DFT results

DFT-PBEsol gives Au6In in R-3 (remark: doubtful) a cell length c of 2.861 Å.
DFT-r2SCAN gives BaCoGa6 in P4/mmm (remark: doubtful: two programs disagree under PBEsol) a cell length c of 8.231 Å.
DFT-HSE06 gives ZnAg2SiS4 in Fmm2 a cell length c of 12.02 Å, a density of 4.321 g cm⁻³, an average nearest-neighbor distance ⟨d_NN⟩ of 2.273 Å and a mean Zn–neighbor distance (4 nearest neighbors) of 2.380 Å. As measured, ZnAg2SiS4 (monoclinic, Pc) has a density of 4.366 g/cm³ (calculated from X-ray cell).
DFT-HSE06 gives a Se_Mg center in magnesium cyanamide in R-3m (12.5% Se-doped) a cell length c of 14.14 Å, a ⟨d_NN⟩ (dopant site, 6-fold coordination) of 2.413 Å and a change in cell volume per atom of 3.975 %.
DFT-PBEsol predicts that In2SiSTe2 in Fmm2 has a cell length c of 19.77 Å, a density of 5.505 g cm⁻³, an average nearest-neighbor distance ⟨d_NN⟩ of 2.659 Å and an average Si nearest-neighbor distance of 2.196 Å.
DFT-r2SCAN predicts that a Ge_Se center in Ga2Se2Te in I4_1md (substituted fraction x = 1/16) has a cell length c of 10.99 Å, a ⟨d_NN⟩ (dopant site, 3-fold coordination) of 2.405 Å and a change in cell volume per atom of 1.918 %.
DFT-r2SCAN predicts that L10 AuCu in P4/mmm has a cell length c of 3.574 Å. In experiments on it, a = 2.8, c = 3.67 Å (X-ray diffraction).
DFT-HSE06 gives P substituting for O (site 1 of 3) in Mg5ZnO6 in P-4m2 (1 in 12) a cell length c of 5.625 Å, a ⟨d_NN⟩ (dopant site, 4-fold coordination) of 2.383 Å and a change in cell volume per atom of 6.451 %.
DFT-r2SCAN predicts that Cu3Nb2O8 in P-1 (remark: not the ground state; doubtful: two programs disagree under PBEsol) has a cell length c of 6.038 Å. Experimentally, it has a = 5.183, b = 5.486, c = 6.014 Å (triclinic, Cu3NbTaO8 type, 300 K, single crystal X-ray diffraction, on the paper's own axes).
DFT-r2SCAN gives Fe substituting for Cu (site 1 of 6) in Co2NiCu3 in P3m1 (16.7% Fe) (remark: doubtful) a cell length c of 25.07 Å.
DFT-r2SCAN predicts that CsAgF3 in I4/mcm has a cell length c of 8.729 Å. In experiments on it, a = 6.489, c = 8.52 Å (diffraction).
r2SCAN+D3(BJ) predicts that a Br_S center in Sb2SSe2 in R3m (substituted fraction x = 1/7) (remark: doubtful) has a cell length c of 28.93 Å, a ⟨d_NN⟩ (dopant site, 3-fold coordination) of 3.133 Å and a change in cell volume per atom of 5.009 %.